DFT results

C15 Pd2Sr by AM05 -> ν_VRH 0.324, longitudinal sound speed in the polycrystalline material 4.171 km/s, S-wave velocity of the polycrystalline material 2.130 km/s, Debye temperature from elastic constants 264.0 K
InN, uniaxial strain ε = +2.4% along [0001] by DFT-PBEsol -> volume per atom 15.6 Å^3/atom; vs experiment: unstrained InN (P63mc): volume = 15.39 Å³/atom (diffraction)
Sn2GeSi7 (Imm2), strained +4.5% in shear between [001] and [100] by MS2 -> energy relative to the unstrained structure 9.065 meV atom⁻¹, shear stress 2.826 GPa
FeSnSr2O6 (Fm-3m) by AM05 (remark: doubtful: it includes the strain energy of another functional's geometry) -> heat of formation -2.02 eV/atom
AlGa2SbAs2 (Pm) by r2SCAN+rVV10 -> harmonic mean of the directional hole effective masses 0.142 m_e
β-Sn3N4 by MACE-MPA-0+D3(BJ) (machine-learned potential) -> isotropic shear modulus μ (Hill approximation) 36.13 GPa, Young's modulus E in the Hill approximation 99.78 GPa, elastic constant C11 189.1 GPa, elastic constant C12 113.8 GPa, elastic constant C13 103.9 GPa, elastic constant C33 237.8 GPa; vs experiment: Sn3N4 (γ, spinel, Fd-3m): shear modulus = 64 GPa (nanoindentation)
Sn3GeTe4 (Pm-3m) by DFT-r2SCAN (remark: doubtful: it includes the strain energy of another functional's geometry) -> heat of formation -0.17 eV/atom
corundum-type Ti2O3 (R-3c) by PW91 (remark: doubtful) -> density of states within about 0.2 eV of the Fermi energy 0.408 states/eV per atom
Pd2SrAs2 (I4/mmm), under an applied pressure of 2 GPa by DFT-r2SCAN -> frequency of the lowest Γ-point optical mode (negative values denote imaginary frequencies) 40.20 cm⁻¹
VTa3Se10 (Pm), under an applied pressure of 5 GPa by DFT (LDA) -> density of states within about 0.4 eV of the Fermi energy 0.449 states/eV per atom
Sb3InO4Se2 (Amm2), under an applied pressure of 4 GPa by DFT-PBEsol -> longest center-to-vertex distance in the O coordination polyhedron 2.610 Å, dilatation ΔV/V -4.751 %
KSbO2 (R-3m) by DFT-PBEsol -> frequency of the lowest Γ-point optical mode (negative values denote imaginary frequencies) -164.0 cm⁻¹
cubic CaF2, -2.4% equibiaxial strain in (001) by DFT-PBEsol -> theoretical band gap E_g 7.32 eV; vs experiment: unstrained CaF2 (Fm-3m): band gap = 12.0 eV (approximate value)
Ho2Ti2Mn4Si7 (I4/mmm) by DFT-PBE -> unit-cell parameter a 13.13 Å, c 5.151 Å
SnTiBa2O6 (P4mm), +0.5% equibiaxial strain in (001) by HSEsol -> theoretical min. direct gap 4.188 eV
rock-salt LaAs, uniaxial strain ε = -0.5% along [111] by PET-OMAD-S (machine-learned potential) -> frequency of the lowest Γ-point optical mode (negative values denote imaginary frequencies) 108.8 cm⁻¹